First-principles data

Compound; Space group; System; observed; Functional; Result
ZrVPt2Se8; P2/m; -; -; r²SCAN+rVV10; "lattice parameter along the a axis 6.219 Å; b lattice parameter 3.671 Å; c-axis length 11.78 Å; crystallographic density Dx 7.188 g/cm3; mean nearest-neighbour distance 2.545 Å; interaxial angle β in the conventional cell 91.50 °"
MgCdSi2As4; I-4; -; -; r²SCANh; computed energy gap 2.0 eV
Si7C; Pm; +1% biaxial strain in the (100) plane; -; GFN1-xTB (tight binding); "energy difference ΔE with respect to the unstrained lattice 2.184 meV per atom; mean in-plane normal stress in the tension-positive convention 1.812 GPa"
URhAl; P-62m; +0.75% uniaxial strain along [0001]; URhAl (P-62m): net moment 0.35 μB/atom (at 2 K, by magnetometry, on a single crystal); HISS; net magnetization 0.7 μB per atom